{"compound": "tetragonal ReMn₅Pt₂", "space_group": "No. 123", "system": "(001) plane strained biaxially by -3%", "method": "SevenNet-l3i5 (machine-learned potential)", "remark": "doubtful: it relaxed to a cell whose proportions differ from the given one's by over 8%", "atomic volume [A^3/atom]": 13.4}
{"compound": "AlB5P6", "space_group": "Amm2", "method": "rev-vdW-DF2", "a [Å]": 7.064, "b [Å]": 3.298, "cell length c [Å]": 17.55, "crystallographic density Dx [g cm⁻³]": 2.167, "nearest-neighbor distance averaged over all atoms [Å]": 1.890, "minimum distance from Al to its nearest neighbors [Å]": 2.127}
{"compound": "orthorhombic BaZrTe₆", "space_group": "No. 38", "method": "PBE+D3(BJ)", "remark": "doubtful", "density of states within about 0.2 eV of the Fermi energy [states/eV per atom]": 0.360}
{"compound": "trigonal Mg₃SeTe₂", "space_group": "No. 156", "method": "PBE", "crystallographic density Dx [g cm⁻³]": 3.540, "nearest-neighbor distance averaged over all atoms [Å]": 2.703, "a [Å]": 4.478, "cell length c [Å]": 11.00, "Mg-site bond length averaged over the 4 nearest neighbours [Å]": 2.747}
{"compound": "Sn2GeSi", "space_group": "P-4m2", "system": "+1% uniaxial strain along [110], other dimensions held", "method": "r2SCAN", "computed smallest direct gap [eV]": 0.171}
{"compound": "trigonal HfVAlC", "space_group": "No. 164", "system": "P3̄m1-ordered, unlike-pair fraction 0%", "method": "r2SCAN", "density of states within about 0.4 eV of the Fermi energy [states/eV per atom]": 0.467}
{"compound": "monoclinic In₃GaAs₂Sb₂", "space_group": "No. 8", "system": "(010) plane strained biaxially by +2.4%", "method": "PET-OMat-S (machine-learned potential)", "strain energy per atom [meV per atom]": 9.374, "mean in-plane stress σ∥ (positive = tensile) [GPa]": 1.957}
{"compound": "Al2PAs", "space_group": "Cm", "method": "PET-OMat-S+D3(BJ) (machine-learned potential)", "formation energy from the elements [eV atom⁻¹]": -0.49}
{"compound": "monoclinic SnSi₃O₈", "space_group": "No. 5", "method": "PBEsol", "atomic volume [A^3/atom]": 15.6}
{"compound": "LaI2", "system": "sheet, +0.8% biaxial strain in its plane", "method": "PBEsol", "work function φ [eV]": 3.89}
{"compound": "4H-ZnS", "system": "-2.25% biaxial strain in (0001), no Poisson relaxation", "method": "PBEsol", "strain energy per atom [meV per atom]": 12.68, "mean in-plane stress σ∥ (positive = tensile) [GPa]": -4.647}
{"compound": "tetragonal CuCoAl₂", "space_group": "No. 123", "system": "constrained to the TiCoAl₂ lattice", "method": "PBEsol", "density of states within about 0.2 eV of the Fermi energy [states/eV per atom]": 0.646, "mean carrier speed at the Fermi energy [10⁵ m/s]": 4.244}
{"compound": "orthorhombic Si₂GeO₆", "space_group": "No. 21", "system": "at a pressure of 20 GPa", "method": "PBE+D2", "computed smallest direct gap [eV]": 3.600}
{"compound": "Ni3AgCu2Sn2", "space_group": "Cmmm", "system": "+1.6% biaxial strain in the (100) plane, other dimensions held", "method": "r2SCAN", "density of states within about 0.4 eV of the Fermi energy [states/eV per atom]": 0.504}
{"compound": "Pt4P7Sb", "space_group": "R3", "method": "MACE-MPA-0 (machine-learned potential)", "Hill shear modulus [GPa]": 91.05, "Hill Young's modulus EH [GPa]": 232.2, "C11 [GPa]": 303.5, "C12 [GPa]": 117.8, "C13 [GPa]": 114.5, "C33 [GPa]": 253.2}
{"compound": "hexagonal Pd₂PBr", "space_group": "No. 187", "method": "LDA", "remark": "doubtful: it includes the strain energy of another functional's geometry", "formation energy from the elements [eV atom⁻¹]": 0.05}
{"compound": "RuIr", "space_group": "P4/mmm", "system": "+2.25% biaxial strain in the (001) plane", "method": "PBEsol", "remark": "without LO-TO splitting", "top zone-centre optical mode [cm-1]": 168}
{"compound": "triclinic Sn₂Ge₂SeS₂Te", "space_group": "No. 1", "method": "PBEsol", "crystallographic density Dx [g cm⁻³]": 5.600, "nearest-neighbor distance averaged over all atoms [Å]": 2.584, "a [Å]": 6.026, "b [Å]": 6.029, "cell length c [Å]": 11.47}
{"compound": "monoclinic GeSb₂S₂Te₂", "space_group": "No. 8", "system": "at a pressure of 0.5 GPa", "method": "LDA", "remark": "doubtful: the gap is so narrow that the bands may be crossed or inverted", "computed smallest direct gap [eV]": 0.118}
{"compound": "orthorhombic YFe₁₀Ge₂", "space_group": "No. 71", "method": "PBE", "atomic volume [A^3/atom]": 13.1}
{"compound": "cubic Nb", "space_group": "No. 229", "system": "at a pressure of 4 GPa", "method": "PBEsol", "atomic volume [A^3/atom]": 17.1, "expt.": "Nb (Im-3m) at ambient pressure: volume = 18.07 Å³/atom (diffraction)"}
{"compound": "Mg2CdHgTe4", "space_group": "Cm", "system": "-1% biaxial strain in the (010) plane", "method": "PBE", "maximum distance from Hg to its first-shell neighbors [Å]": 2.874, "out-of-plane strain ε⊥ for the (010) orientation [%]": 0.894}
{"compound": "cubic LaB₆", "space_group": "No. 221", "method": "PET-MAD-S 1.6 (machine-learned potential)", "Hill shear modulus [GPa]": 90.93, "Hill Young's modulus EH [GPa]": 220.0, "C11 [GPa]": 296.9, "C12 [GPa]": 40.94, "C44 [GPa]": 72.13, "νH": 0.210, "expt.": "Young's modulus = 478.56 GPa (293 K), C11 = 474 GPa (single crystal, 200 K, ultrasonic), C12 = 18.2 GPa (single crystal, 300 K, sound velocity), C44 = 84 GPa (single crystal, 200 K, ultrasonic), Poisson's ratio = 0.2"}
{"compound": "ZB GaAs", "method": "PBE", "Hill shear modulus [GPa]": 39.77, "Hill Young's modulus EH [GPa]": 97.53, "C11 [GPa]": 97.43, "C12 [GPa]": 40.29, "C44 [GPa]": 49.64, "νH": 0.226, "expt.": "shear modulus = 46.6 GPa, Young's modulus = 120 GPa (zincblende), C11 = 118.8 GPa (single crystal, 293 K, ultrasonic), C12 = 53.72 GPa (β-ZnS type, single crystal, 298 K), C44 = 59.2 GPa (cubic, single crystal), Poisson's ratio = 0.24"}